First-principles data

Formula & Space group & System & Theory & Remark & Result & expt. \\
\hline
YFe2CoC & P4/mmm & - & DFT-PBEsol & doubtful: two programs disagree under PBEsol & magnetic moment per atom 0.4 μB/atom & - \\
SnCdAg2STe3 & Cc & - & HISS & - & calculated band-gap energy 1.0 eV & - \\
ordered Zr0.5Ti0.5N & Cm & - & DFT-HSE06 & - & near-Fermi-level density of states (DOS, window half-width ≈ 0.4 eV) 0.323 states/eV per atom & - \\
HMgOF & Pmn21 & - & r2SCAN-L & - & calculated direct gap E_g,dir 5.425 eV & - \\
SnGe2SiO8 & Cmmm & - & DFT-r2SCAN & - & formation energy per atom -2.1 eV/atom & - \\
Sn3Pb5 & P4/mmm & - & DFT-PBEsol & - & bulk modulus 51 GPa & - \\
C14H8S2 & P21/c & at 8 GPa & r2SCAN+D4 & - & m_e* 1.15 m_e & - \\
Ni4PtFe3 & C2/m & under biaxial strain of -4.5% in the (010) plane, other dimensions fixed & DFT-HSE06 & - & near-Fermi-level density of states (DOS, window half-width ≈ 0.2 eV) 0.242 states/eV per atom; spin polarization near E_F -23.81 %; largest local magnetic moment (spin contribution) 3.282 Bohr magnetons & - \\
YBi2S4Cl & C2/m & - & DFT-r2SCAN & - & bulk modulus 38 GPa & - \\
InWO4 & P-3m1 & - & DFT-HSE06 & - & density 5.287 g/cm³; average distance from each atom to its closest neighbor 1.903 angstrom; a-axis length 5.895 angstrom; c-axis length 7.571 angstrom; ⟨d_NN⟩ (W site, 4-fold coordination) 1.776 angstrom & - \\
Cd4MgSe5 & I-4 & - & DFT-r2SCAN & - & formation energy per atom -0.9 eV/atom & - \\
In2ZnGeO6 & R3 & - & vdW-DF-C09 & - & directional harmonic mean hole mass ⟨1/m_h*⟩⁻¹ 2.150 m_e & - \\
PbCuCe & P63/mmc & - & SevenNet-0 (machine-learned potential) & - & elastic stiffness constant C44 22.73 GPa; Poisson's ratio (Hill) 0.359; polycrystalline P-wave velocity 2.811 km s⁻¹; polycrystalline transverse sound velocity 1.318 km s⁻¹; θ_D^el 152.3 K & - \\
Cu3FeC6N6 & P-31m & -1% (11-20) biaxial strain & DFT-PBEsol & - & a-axis length 6.558 angstrom; c-axis length 6.867 angstrom; density 2.562 g/cm³; average distance from each atom to its closest neighbor 1.330 angstrom; shortest Fe nearest-neighbour distance 1.857 angstrom; maximum first-shell bond length around iron 1.857 angstrom & - \\
ScICl & P1 & ordered P1 structure & rev-vdW-DF2 & - & V/N 28 Å³ per atom & - \\
GaCs2H4F & P4/mmm & - & vdW-DF3-opt1 & doubtful: it includes the strain energy of another functional's geometry & formation energy per atom -0.7 eV/atom & - \\
CaSe & P63/mmc & - & DFT-HSE06 & - & calculated band-gap energy 3.2 eV & CaSe (Fm-3m): band gap = 3.85 eV \\
Co7Ni3 & C2/m & - & DFT-PBEsol & - & near-Fermi-level density of states (DOS, window half-width ≈ 0.2 eV) 1.060 states/eV per atom; spin polarization near E_F -70.37 %; largest local magnetic moment (spin contribution) 1.639 Bohr magnetons & - \\
CoKF3 & P4/mmm & - & r2SCAN+rVV10 & - & near-Fermi-level density of states (DOS, window half-width ≈ 0.4 eV) 0.697 states/eV per atom; largest local magnetic moment (spin contribution) 2.731 Bohr magnetons & ordered moment = 3.33 μB (powder, for Co, neutron diffraction) \\
Ag2FeSc6 & Amm2 & +0.8% (010) biaxial strain & DFT (LDA) & - & near-Fermi-level density of states (DOS, window half-width ≈ 0.2 eV) 1.605 states/eV per atom & - \\
C8H6N2O2Se4 & P-1 & - & rVV10 & - & directional harmonic mean hole mass ⟨1/m_h*⟩⁻¹ 0.396 m_e; polycrystalline shear modulus in the Voigt-Reuss-Hill approximation 5.81 GPa; E_Hill 15.46 GPa; Poisson's ratio (Hill) 0.329 & - \\
InAuCuPd & Pmmm & pressure: 3 GPa & DFT-PBEsol & - & near-Fermi-level density of states (DOS, window half-width ≈ 0.2 eV) 0.352 states/eV per atom; average band velocity magnitude at E_F 7.791 10⁵ m/s & - \\
InIr3La2Si4 & P-4m2 & pressure: 1.5 GPa & DFT-r2SCAN & doubtful & near-Fermi-level density of states (DOS, window half-width ≈ 0.2 eV) 0.558 states/eV per atom & - \\
L12 Ru3Nb & - & - & PBEsol+SOC & - & near-Fermi-level density of states (DOS, window half-width ≈ 0.2 eV) 1.110 states/eV per atom & - \\